Computed values

Within DFT-PBEsol, calcium gallium tantalum oxide (Ca2GaTaO6) [#87] is found to have a calculated density of 6.153 g/cm^3, a mean nearest-neighbour (NN) spacing of 2.058 Å, an a-axis length of 5.421 Å, a lattice parameter c of 7.838 Å and a mean bond length between the Ca site and its 12 nearest neighbours of 2.746 Å.
Ti [Fm-3m] was studied in DFT (r2SCAN) (remark: doubtful: it includes the strain energy of another functional's geometry), where its energy relative to the P6/mmm phase equals 89.25 meV atom⁻¹.
L12 NiPd3 was studied in DFT-PBE, where its elastic constant C12 equals 146.7 GPa, its elastic constant C44 equals 79.33 GPa, its largest atomic spin magnetic moment equals 0.818 Bohr magnetons, its ν (Hill average) equals 0.350, its longitudinal wave speed cL in a polycrystal equals 4.729 km s⁻¹ and its transverse wave speed cT in a polycrystalline solid equals 2.272 km s⁻¹.
Within PET-MAD-S 1.6+D3(BJ) (machine-learned potential), Sb2Te3 (antimony tritelluride) [#166] is found to have a G_Hill of 17.99 GPa, an E_Hill of 44.81 GPa, an elastic constant C11 of 60.89 GPa, an elastic constant C12 of 16.70 GPa, an elastic constant C13 of 18.68 GPa and an elastic constant C33 of 38.81 GPa. Experiment gives it a shear modulus of 18 GPa (polycrystal, 300 K, resonant ultrasound) and a Young's modulus of 45 GPa (polycrystal, 300 K, resonant ultrasound).
Ge2BiSbTe5 [#160] was studied in rev-vdW-DF2, where its mean atomic volume equals 31.2 Å^3/atom.
gallium aluminum nitride (Ga6AlN7) [#12] was studied in DFT (LDA) (remark: doubtful), where its effective mass of electrons equals 0.24 m_0.
Within rSCAN, a sheet of Ga2Te2ClI (remark: doubtful) is found to have an ionization potential (IP) of 6.33 eV.
Within DFT (r2SCAN), rocksalt niobium mononitride (remark: doubtful) is found to have an average Fermi velocity of 8.498 10⁵ m/s.
Within DFT-PBEsol, TaSi6C7 [#160] is found to have a mean atomic volume of 10.9 Å^3/atom.
the Pt-Ag compound PtAg3 [#58] was studied in DFT (r2SCAN), where its near-Fermi-level density of states (DOS, window half-width ≈ 0.2 eV) equals 0.331 states/eV per atom.
Within DFT-PBEsol, rubidium lithium germanide (Rb3LiGe4) [#62] is found to have a mean atomic volume of 31.4 Å^3/atom.
Within optB88-vdW, SnGeSi [#156] (+2.4% uniaxial strain along [0001], other dimensions held) is found to have a near-Fermi-level density of states (DOS, window half-width ≈ 0.2 eV) of 0.066 states/eV per atom, an energy difference ΔE with respect to the unstrained lattice of 5.423 meV atom⁻¹ and a uniaxial stress (tension positive) of 2.639 GPa.
Within DFT-PBEsol, Ga2AsCl [#31] is found to have a mean atomic volume of 21.0 Å^3/atom.
Within PET-MAD-S 1.6 (machine-learned potential), Cd3Be3S5Se [P3m1] (+2% uniaxial strain along [0001]) is found to have a mean atomic volume of 20.2 Å^3/atom.
Within DFT (r2SCAN), MnSe (manganese(II) selenide) [#166] (+2% biaxial strain in the (0001) plane) is found to have a largest atomic spin magnetic moment of 4.366 Bohr magnetons.
Within Stillinger-Weber (force field), Zn3SeTe2 [P3m1] is found to have an elastic constant C44 of 25.23 GPa.
Within Tersoff (force field), Si (elemental silicon) is found to have a calculated Vickers hardness (empirical relation) of 7.803 GPa, a longitudinal wave speed cL in a polycrystal of 8.462 km s⁻¹, a transverse wave speed cT in a polycrystalline solid of 4.712 km s⁻¹ and an elastic-constant Debye temperature TD of 575.1 K. When it is measured, the Vickers hardness is 12 GPa, the longitudinal speed of sound is 8490 m/s (typical value), the transverse speed of sound is 5.34 km/s and the Debye temperature is 645 K (diamond, 300 K).
Within SevenNet-l3i5 (machine-learned potential), Cd6S3Se2Te [#156] (+1.5% biaxial strain in the (0001) plane) is found to have an energy difference ΔE with respect to the unstrained lattice of 2.964 meV atom⁻¹ and an average in-plane stress (tensile positive) of 1.081 GPa.
Within MACE-MPA-0 (machine-learned potential), the Co-Pt-Ni compound CoPt7Ni6 [#12] (+1.5% uniaxial strain along [001]) is found to have a mean atomic volume of 13.5 Å^3/atom.
Within DFT-PBE, HfSiC2 [#186] (on the lattice of TiSiC2) (remark: without LO-TO splitting) is found to have a highest Γ-point phonon frequency of 930 cm^-1.
ScInN2 [P4/mmm] was studied in DFT-PBE (remark: doubtful), where its orientationally averaged effective hole mass (harmonic average) equals 0.538 m_0.
scheelite-type zirconium orthosilicate was studied in PET-OMAD-S (machine-learned potential), where its mean atomic volume equals 9.8 Å^3/atom. When it is measured, the volume is 10.09 Å³/atom (diffraction).
Within WC, half-Heusler MgAuSn is found to have a mean atomic volume of 22.1 Å^3/atom. In the lab, MgAuSn (F-43m) shows a volume of 21.95 Å³/atom (diffraction).
Within DFT (LDA), the Mn-Ni-Al compound MnNi3Al2 [#123] (-0.75% uniaxial strain along [100]) is found to have a near-Fermi-level density of states (DOS, window half-width ≈ 0.2 eV) of 0.568 states/eV per atom, a degree of spin polarisation around EF of -20.40 % and a largest atomic spin magnetic moment of 3.412 Bohr magnetons.
Within DFT-PBE, GeSiO4 [#173] (at 12 GPa) is found to have an orientationally averaged effective hole mass (harmonic average) of 1.924 m_0.
Within MACE-MPA-0 (machine-learned potential), gadolinium gallium aluminum oxide (GdGaAl2O6) [#8] is found to have a mean atomic volume of 11.8 Å^3/atom.
Within optB88-vdW, WMoS2Se2 [#156] is found to have a G_Hill of 35.33 GPa, an E_Hill of 87.25 GPa, an elastic constant C11 of 201.8 GPa, an elastic constant C12 of 49.40 GPa and an elastic constant C13 of 12.35 GPa.
BaHg [Pm-3m] (+2% biaxial strain in the (001) plane, other dimensions held) was studied in PBE+D4, where its near-Fermi-level density of states (DOS, window half-width ≈ 0.2 eV) equals 0.719 states/eV per atom, its average Fermi velocity equals 6.455 10⁵ m/s and its average in-plane stress (tensile positive) equals 1.161 GPa.
Within Tersoff (force field), SiGe [#51] (+1% biaxial strain in the (001) plane) (remark: without LO-TO splitting) is found to have a highest Γ-point phonon frequency of 503 cm^-1. Experiment gives Si0.5Ge0.5 (diamond-type random alloy, Fd-3m) a highest zone-centre phonon of 490 cm⁻¹ (film, 300 K, Raman scattering).
SnSeS [#1] was studied in GW (G₀W₀@PBE), where its calculated minimum direct band gap equals 1.508 eV.
Within DFT-PBEsol, Nb6CP5 [#10] (at 3 GPa) is found to have a mean atomic volume of 14.9 Å^3/atom.
chromium tungsten nitride (CrWN2) [#25] was studied in DFT (r2SCAN) (remark: doubtful), where its mean atomic volume equals 9.2 Å^3/atom.